We ran PBEsol on NaBC (P63/mmc) (+1.5% biaxial strain in the (0001) plane) (remark: doubtful) and found that its orientationally averaged electronic relative permittivity ε_r,∞ is 8.901 and its n_avg (long-wavelength limit, mean over directions) is 2.983.
We ran r2SCAN on Mg2ZrLi (P4/mmm) (on the lattice of Mg2ZrCu) and found that its D(E) averaged from about 0.2 eV below to about 0.2 eV above E_F is 0.756 states/eV per atom, its avg. Fermi velocity v_F is 4.465 10⁵ m/s, its intraband plasma frequency ω_p (isotropic average) is 5.209 eV, its in-plane Drude plasma frequency is 5.784 eV, its c-axis Drude plasma frequency is 3.806 eV and its ρ × λ (directional average) is 9.629 10⁻¹⁶ Ω m².
We ran HSE06 on LuGeS (P4/nmm) and found that its mean atomic volume is 19.8 Å3/atom.
When Zr2Al (P63/mmc) (on the lattice of Ti2Al) is calculated with HSE06, the calculated band-gap energy is 0.00 eV. When unstrained Zr2Al (phase not stated) is measured, the band gap is 0 eV (metallic, no gap).
When ZnSiO3 (Amm2) is calculated with PBEsol, the heat of formation is -2.22 eV per atom. Experimentally, ZnSiO3 (phase not stated) has a formation enthalpy of -2.612 eV/atom (298 K).
We ran WC on orthorhombic BaSi2 (+0.8% biaxial strain in the (010) plane) and found that its calculated band-gap energy is 0.86 eV. Experimentally, unstrained BaSi2 (orthorhombic BaSi2 type, Pnma) has a band gap of 1.3 eV (300 K, indirect).
We ran r2SCAN+D3(BJ) on IrClBr3 (Cc) and found that its wavenumber of the lowest-lying optical phonon at the Brillouin zone centre (negative if imaginary) is 42.01 cm^-1.
When YGa2AlN4 (Pm) is calculated with PBEsol, the effective mass of electrons is 0.19 m0.
When Ca2ScNbO6 (R-3) is calculated with HSE06, the calculated smallest direct gap is 4.944 eV.
When ZnHg4Se2Te3 (I-4m2) is calculated with HSE06, the calculated smallest direct gap is 0.159 eV.
We ran HSE06 on SrIrNi (Imma) and found that its wavenumber of the lowest-lying optical phonon at the Brillouin zone centre (negative if imaginary) is 82.62 cm^-1.
When antiperovskite Sr3NSb (Pm-3m) (-1% biaxial strain in the (001) plane) is calculated with r2SCAN, the calculated smallest direct gap is 0.458 eV. Experimentally, unstrained Sr3NSb (Pm-3m) has a band gap of 1.15 eV (powder, diffuse reflectance).